Calculated properties

formula	symmetry	case	measured	theory	remark	result
Th₂Pd	I4/mcm	-	-	DFT-LDA	-	average DOS within approximately ±0.2 eV of the Fermi level 1.128 states/eV per atom
CoMoSi4	Cmmm	-	-	r²SCAN	-	average DOS within approximately ±0.2 eV of the Fermi level 0.396 states/eV per atom; spin polarization near the Fermi level -11.31 %; highest spin magnetic moment among all atomic sites 1.453 μB
TiCo2Al	P4/mmm	+2% biaxial strain in the (001) plane	unstrained TiCo2Al (Fm-3m): ordered moment 0.35 μB (for Co)	GGA-PBE	-	average DOS within approximately ±0.2 eV of the Fermi level 0.721 states/eV per atom; average Fermi velocity 2.685 10⁵ m/s; spin polarization near the Fermi level 0.89 %; highest spin magnetic moment among all atomic sites 0.102 μB; mean in-plane stress (negative in compression) 4.385 GPa
Ni₂SbBr	P-6m2	-	-	GGA-PBEsol	-	average DOS within approximately ±0.2 eV of the Fermi level 0.479 states/eV per atom; average Fermi velocity 4.419 10⁵ m/s
Ta₂MoVC₄	R-3m	(0001)-plane biaxial strain: +1.5%	-	GGA-PBEsol	-	average DOS within approximately ±0.2 eV of the Fermi level 0.357 states/eV per atom; total energy per atom referenced to zero strain 8.801 meV/atom; mean in-plane stress (negative in compression) 9.291 GPa
NbReSi	P-62m	-	-	GGA-PBE	-	average DOS within approximately ±0.2 eV of the Fermi level 0.696 states/eV per atom
Cu₃Te₂	P4mm	+4.5% biaxial strain in (001), no Poisson relaxation	-	GGA-PBE	-	average DOS within approximately ±0.2 eV of the Fermi level 0.468 states/eV per atom
FeNiB2	Pmc21	+0.75% biaxial strain in the (001) plane	-	revPBE	doubtful	average DOS within approximately ±0.2 eV of the Fermi level 0.192 states/eV per atom
Ni₅Li₄Ga	P4/m	-	-	GGA-PBEsol	doubtful	average DOS within approximately ±0.2 eV of the Fermi level 0.513 states/eV per atom
MoReTe4	-	sheet, +2.4% uniaxial strain along a shortest lattice vector	-	r²SCAN	-	average DOS within approximately ±0.2 eV of the Fermi level 0.367 states/eV per atom
Ba₂TiTaO₆	P4/mmm	-	-	r²SCAN	-	average DOS within approximately ±0.2 eV of the Fermi level 0.221 states/eV per atom
Zr2FePt3	R-3m	-	-	optB88-vdW	doubtful	average DOS within approximately ±0.2 eV of the Fermi level 1.319 states/eV per atom
Pd	-	under 1.5 GPa pressure	-	PBE+SOC	-	average DOS within approximately ±0.2 eV of the Fermi level 2.103 states/eV per atom; average Fermi velocity 2.839 10⁵ m/s
W₆PtAl	Pm-3	-	-	r2SCAN+rVV10	-	average DOS within approximately ±0.2 eV of the Fermi level 0.390 states/eV per atom
LaSn₂Ge₂	P-3m1	-	-	LAK	-	average DOS within approximately ±0.2 eV of the Fermi level 0.513 states/eV per atom
ordered Sn₀.₁Ge₀.₉	R3m	-1.2% axial strain in the [1-100] direction	-	GGA-PBEsol	doubtful: the k-mesh, or the interpolation on it, may be too coarse	average DOS within approximately ±0.2 eV of the Fermi level 0.046 states/eV per atom
ThCr2Si2-type SrPd2Sb2	I4/mmm	+1.5% biaxial strain in the (001) plane, other dimensions held	-	GGA-PBE	-	average DOS within approximately ±0.2 eV of the Fermi level 0.406 states/eV per atom; total energy per atom referenced to zero strain 5.233 meV/atom; mean in-plane stress (negative in compression) 2.088 GPa
GaAsS₂Se₂	Pm	in the GaVS₂Se₂ lattice	-	DFT-LDA	-	average DOS within approximately ±0.2 eV of the Fermi level 0.492 states/eV per atom
Ba₂TiNbO₆	P4/mmm	(001)-plane biaxial strain: -2%	-	GGA-PBE	-	average DOS within approximately ±0.2 eV of the Fermi level 0.205 states/eV per atom; total energy per atom referenced to zero strain 12.57 meV/atom; mean in-plane stress (negative in compression) -7.533 GPa
Hf₂InC MAX phase	-	-	-	r²SCAN	-	average DOS within approximately ±0.2 eV of the Fermi level 0.228 states/eV per atom
WMoAgAl₅	P4/mmm	(100)-plane biaxial strain: +3.6%	-	LAK	-	average DOS within approximately ±0.2 eV of the Fermi level 0.146 states/eV per atom
ordered Zr₁.₅Ti₁.₅Hg	R32	-	-	rSCAN	-	average DOS within approximately ±0.2 eV of the Fermi level 0.676 states/eV per atom
Ba2HfZrTe6	P-3m1	-	-	GGA-PBEsol	-	average DOS within approximately ±0.2 eV of the Fermi level 0.380 states/eV per atom
WC-type MoC	-	-	-	GGA-PBEsol	-	average DOS within approximately ±0.2 eV of the Fermi level 0.208 states/eV per atom; average Fermi velocity 5.731 10⁵ m/s
AuBiSe₂	R-3m	-	-	r²SCAN	-	average DOS within approximately ±0.2 eV of the Fermi level 0.204 states/eV per atom; average Fermi velocity 6.077 10⁵ m/s
Pt₄Ni₂Ge₂Si	Amm2	(001)-plane biaxial strain: -3%	-	GGA-PBE	-	average DOS within approximately ±0.2 eV of the Fermi level 0.230 states/eV per atom
FeCoB	Ima2	(001)-plane biaxial strain: -2%	-	GGA-PBE	-	average DOS within approximately ±0.2 eV of the Fermi level 0.691 states/eV per atom; spin polarization near the Fermi level -19.89 %; highest spin magnetic moment among all atomic sites 2.057 μB; mean in-plane stress (negative in compression) -9.172 GPa
VNbSe₄	Cmmm	(001)-plane biaxial strain: -1%	-	GGA-PBEsol	-	average DOS within approximately ±0.2 eV of the Fermi level 0.724 states/eV per atom; spin polarization near the Fermi level 16.97 %; highest spin magnetic moment among all atomic sites 0.444 μB; total energy per atom referenced to zero strain 2.686 meV/atom; mean in-plane stress (negative in compression) -1.962 GPa
TaVS₅	I4mm	under 2 GPa pressure	-	GGA-PBE	-	average DOS within approximately ±0.2 eV of the Fermi level 0.548 states/eV per atom
Fe₂CoNiB₄	Pm	(010)-plane biaxial strain: +2%	-	GGA-PBEsol	-	average DOS within approximately ±0.2 eV of the Fermi level 0.446 states/eV per atom; spin polarization near the Fermi level -48.04 %; highest spin magnetic moment among all atomic sites 0.808 μB; mean in-plane stress (negative in compression) 7.918 GPa
RhCo₃	Pm-3m	-	-	GGA-PBE	-	average DOS within approximately ±0.2 eV of the Fermi level 1.319 states/eV per atom; average Fermi velocity 2.824 10⁵ m/s; spin polarization near the Fermi level -53.63 %; highest spin magnetic moment among all atomic sites 1.814 μB; relative energy E_rel (reference: Cmmm structure) -8.06 meV/atom
CuBr₂	C2/m	(001)-plane biaxial strain: +1.6%	-	PBE+D3(BJ)	-	average DOS within approximately ±0.2 eV of the Fermi level 0.662 states/eV per atom; average Fermi velocity 3.540 10⁵ m/s; total energy per atom referenced to zero strain 2.074 meV/atom; mean in-plane stress (negative in compression) 0.844 GPa